DFT results

In2GaAl2P5 [R3m], at 1 GPa; r²SCAN; computed band gap: 1.47 eV
titanium molybdenum silicide Ti3MoSi2 [Cmmm, #65]; HSE; computed band gap: 0.00 eV
magnesium tin oxide MgSn2O5 [Cmcm, #63]; B3LYP; computed band gap: 3.90 eV
scandium gold germanide ScAuGe [F-43m, #216], +1.6% uniaxial strain along [111], other dimensions held; HSE; computed band gap: 0.44 eV
MoW3 [Immm], -2% biaxial strain in the (010) plane; SCAN+rVV10; computed band gap: 0.00 eV
ordered SnS0.5Te0.5 [Pmn21, #31]; SCAN; computed band gap: 0.50 eV
intermetallic Ta2Ni4Al3Ga3 [I4/mmm, #139]; r2SCAN+rVV10; computed band gap: 0.00 eV
BaLaTeS [C2/m]; HSE; computed band gap: 0.00 eV
Mg5SSeTe3 [R3m, #160]; GW (G0W0@PBEsol); computed band gap: 2.81 eV
Sr5S4Se [C2/m]; GGA-PBEsol; computed band gap: 2.18 eV
niobium trialuminide (NbAl3) [P63/mmc, #194]; HSE; computed band gap: 0.00 eV; vs expt.: NbAl3 (phase not stated): band gap = 0 eV (metallic, no gap)
1T-tin(IV) selenide [P-3m1, #164], +3% uniaxial strain along [11-20]; HSE06+D3(BJ); computed band gap: 0.91 eV; vs expt.: unstrained SnSe2 (P-3m1): band gap = 1.2 eV (300 K, optical absorption)
LiBiOSe [P4/nmm], -2.25% biaxial strain in the (001) plane, other dimensions held; HSE; computed band gap: 2.18 eV
Hf2Pt3Al [R-3m]; HSE12s+SOC; computed band gap: 0.00 eV
ScNaTe2 [P-421m]; GW (G0W0@r2SCAN); computed band gap: 1.75 eV; vs expt.: ScNaTe2 (R-3m): band gap = 1.2 eV (powder, optical absorption)
LaCo2BGe [I4mm, #107]; HSE; computed band gap: 0.00 eV
Sc4S [R-3m], at 0.5 GPa; r²SCAN; computed band gap: 0.00 eV
aluminum tin telluride Al2SnTe [I-42d, #122]; HSE; computed band gap: 1.66 eV
rubidium lanthanum oxide RbLaO2 [R3m, #160], on the lattice of CsLaO2; DSH; computed band gap: 5.82 eV
indium gold zirconium chloride InAuZrCl6 [P3m1, #156]; SCAN; computed band gap: 1.91 eV
β-SrCN2 [R-3m]; HSE; computed band gap: 4.37 eV
PdNb2S4Se2 [C2/m, #12]; r2SCAN+D3(BJ); computed band gap: 0.00 eV
Te2Se [P63mc, #186], +3% uniaxial strain along [1-100], other dimensions held; evGW0@PBEsol; computed band gap: 0.51 eV
Cd2Sn2As2BiSb [C2, #5]; HSE (remark: doubtful: the gap is so narrow that the bands may be crossed or inverted); computed band gap: 0.09 eV
PbZrO3 [P21/m], at 8 GPa; r2SCAN+rVV10; computed band gap: 3.18 eV
ThOHI [R-3m, #166]; r2SCAN+D3(BJ); computed band gap: 3.04 eV
rubidium aluminum silicide RbAlSi [P63/mmc, #194], on the lattice of KAlSi; HSE; computed band gap: 0.79 eV
Ga3BNSb3 [Cm, #8]; HSE; computed band gap: 0.00 eV
LiBiSSe [R3m, #160]; HSE; computed band gap: 1.81 eV
Sc2CF2 [P-3m1, #164]; DD-RSH-CAM; computed band gap: 2.27 eV
Zr4WCr [P4/mmm]; r²SCAN; computed band gap: 0.00 eV
magnesium mercury zinc telluride MgHgZnTe3 [P2, #3]; GGA-PBEsol (remark: doubtful: the gap is so narrow that the bands may be crossed or inverted); computed band gap: 0.11 eV